Q: What does revPBE give for zinc-blende CuO?
A: The electronic density of states near the Fermi level (within about 0.4 eV) is 1.051 states/eV per atom.

Task: estimate the GGA-PBEsol result for Ca₄Li₇Al in P2/m, no. 10 (remark: doubtful).
Answer: mixing energy relative to CaAl₂ and CaLi₂ in the Fd3̄m structure 2.722 meV per atom

Task: estimate the HSE result for LiInTe₂ (112̄0) in P3m1, no. 156 (11.3-Å-thick slab).
Answer: calculated energy band gap 1.71 eV
Experiment gives bulk LiInTe2 (tetragonal, I-42d) a band gap of 1.5 eV (direct).

Q: What does MACE-MPA-0 (machine-learned potential) give for Ta₂O₅ (1 1 0) in Cmmm, no. 65 (3.7-Å-thick slab)?
A: The γ_surf is 0.56 J/m2.

Q: What does PET-OMAD-S+D3(BJ) (machine-learned potential) give for NbAs₂ in C2/m, no. 12?
A: The V/N is 17.1 Å3/atom.
In experiments on it, the volume is 18.01 Å³/atom (295 K, diffraction).

Task: estimate the DFT-LDA result for cubic ZnSe (1 1 0) (10.0-Å-thick slab).
Answer: calculated energy band gap 1.63 eV
Experiment gives bulk ZnSe (zincblende, F-43m) a band gap of 2.82 eV (direct).

Task: estimate the PET-OMat-S (machine-learned potential) result for ordered Si₁.₅Ge₀.₅C (0 1 0) in Cc, no. 9 (10.1-Å-thick slab).
Answer: γ_surf 1.34 J/m2

Q: What does GGA-PBEsol give for YScInN3 in I4mm?
A: The θD from elastic constants is 592.6 K.

Q: What does GGA-PBEsol give for a neutral Ge-on-Mo antisite in MoGeSi in I4mm (27-atom cell)?
A: The electronic density of states near the Fermi level (within about 0.4 eV) is 0.283 states/eV per atom.

Task: estimate the PBE+D3(BJ) result for a 2D form of Mo₃SeS₅ in Cm, no. 8 (2-layer slab) (remark: doubtful).
Answer: IP 5.06 eV

Task: estimate the HSE06@PBE result for CsSrBr₃ in Pnma, no. 62.
Answer: calculated smallest valence-to-conduction band gap at the same k-point 5.869 eV

Task: estimate the PET-OMat-S (machine-learned potential) result for a neutral missing carbon atom in Ta₃CN₂ in R32, no. 155 (relative to the pure elements, supercell of 24 atoms).
Answer: ΔEf 2.54 eV

Task: estimate the GGA-PBEsol result for HfMoN2 in P-6m2 (remark: without LO-TO splitting).
Answer: highest optical phonon frequency at Γ 552 cm^-1

Q: What does GGA-PBEsol give for VGe₂Sb (112̄0) in R3m, no. 160 (5.5-Å-thick slab)?
A: The γ_surf is 0.71 J/m2.

Task: estimate the PET-OMat-S (machine-learned potential) result for a substitutional gallium impurity at the silicon site (site 3 of 4) in ordered Sn₀.₁₂₅Si₀.₈₇₅ in P4̄m2, no. 115 (1 of 28 replaced).
Answer: energy of substitution 0.23 eV

Task: estimate the GGA-PBE result for a sheet of MnFeCl4 in C2/m (2 layers).
Answer: density of states at the Fermi level 0.942 states/eV per atom, spin polarisation of the electronic states near the Fermi level -100 % and max. atomic spin moment ms 4.385 μ_B

Q: What does HSE06@PBE give for Na₄ZnCdS₄ (0 0 1) in I222, no. 23 (21.8-Å-thick slab)?
A: The EA is 2.45 eV.

Q: What does MS2 give for Cs2PbSnCl6 in Fm-3m (remark: doubtful: it includes the strain energy of another functional's geometry)?
A: The heat of formation is -1.57 eV per atom.

Task: estimate the HSE06@PBE result for ZnS2 in Pa-3.
Answer: calculated smallest valence-to-conduction band gap at the same k-point 2.830 eV

Task: estimate the HSE06@PBE result for BiTaO₄ (1 1 0) in I4₁/amd, no. 141 (7.9-Å-thick slab).
Answer: EA 3.88 eV

Q: What does PBE+D3(BJ) give for CdHfCl₆ in R3, no. 146 (remark: without LO-TO splitting)?
A: The highest optical phonon frequency at Γ is 320 cm^-1.

Q: What does GGA-PBE give for a neutral As-on-P antisite (next to 2 Al and 2 In) in In5AlP2As4 in Pm (24-atom cell)?
A: The mean outward displacement of first-shell atoms from the defect site is 0.058 Å and the maximum atomic displacement in the host lattice is 0.065 Å.

Q: What does r²SCAN give for a substitutional cadmium impurity at the silver site in AgAl₅ in C2/m, no. 12 (1 of 6 replaced)?
A: The electronic density of states near the Fermi level (within about 0.4 eV) is 0.348 states/eV per atom.

Q: What does rev-vdW-DF2 give for Sc₄InAl₃N₈ in P2/m, no. 10 (remark: doubtful: it includes the strain energy of another functional's geometry)?
A: The heat of formation is -1.43 eV per atom.

Q: What does optB88-vdW give for Ta₂ZrN₃ (101̄0) in P6̄2m, no. 189 (4.6-Å-thick slab) (remark: doubtful: it includes the strain energy of another functional's geometry)?
A: The γ_surf is 3.22 J/m2.

Task: estimate the PBE+D3(BJ) result for a 2D form of SnO in Pmn2₁, no. 31 (1L).
Answer: IP 5.39 eV
Experiment gives SnO (P4/nmm) an ionisation energy of 4.65 eV (film, p-type, measured in air, photoelectron spectroscopy in air).

Task: estimate the GGA-PBEsol result for a neutral tungsten-on-cobalt antisite in NbWCo₄ in F4̄3m, no. 216 (24-atom simulation cell) (remark: doubtful).
Answer: cell spin magnetic moment 0.026 μ_B and spin polarisation of the electronic states near the Fermi level -3.64 %

Q: What does r2SCAN+rVV10 give for LaAl₂Ge₂ in P3̄m1, no. 164?
A: The electronic density of states near the Fermi level (within about 0.4 eV) is 0.343 states/eV per atom.

Q: What does r²SCAN give for ordered In₀.₂Ga₀.₈As (1 0 0) in I4̄, no. 82 (4.6-Å-thick slab)?
A: The IP is 4.94 eV.

Q: What does r²SCAN give for V₂CSi (112̄0) in R3̄m, no. 166 (7.2-Å-thick slab)?
A: The calculated energy band gap is 0.00 eV.

Q: What does GGA-PBEsol give for a neutral missing arsenic atom (next to 3 Ga and 1 In) in In₃Ga₂PAs₄ in Cm, no. 8 (relative to the pure elements, supercell of 30 atoms)?
A: The ΔEf is 2.86 eV.

Q: What does GGA-PBE give for a 2D form of ordered W₀.₅Mo₀.₅Te₂?
A: The electronic density of states near the Fermi level (within about 0.4 eV) is 0.255 states/eV per atom.